SCAN predicts that VPtNi in Imm2 (-2% uniaxial strain along [100]) has a density of states within about 0.2 eV of the Fermi level of 0.687 states/eV per atom and a mean Fermi velocity of 4.150 10⁵ m/s.
MACE-MPA-0 (machine-learned potential) gives IrRuO4 in P21/c (-3% biaxial strain in the (001) plane) an energy relative to the unstrained cell of 26.39 meV/atom and a mean in-plane stress, positive in tension of -14.17 GPa.
DFT (LDA) predicts that LiNbO3-type TaLiO3 (+0.5% uniaxial strain along [11-20]) has an energy relative to the unstrained cell of 0.164 meV/atom and a uniaxial stress, positive in tension of 1.045 GPa.
DFT (PBEsol) gives hexagonal WO3 in P6/mmm a volume of 15.0 Å³/atom. In experiments on WO3 (P6/mmm), the volume is 14.99 Å³/atom (diffraction).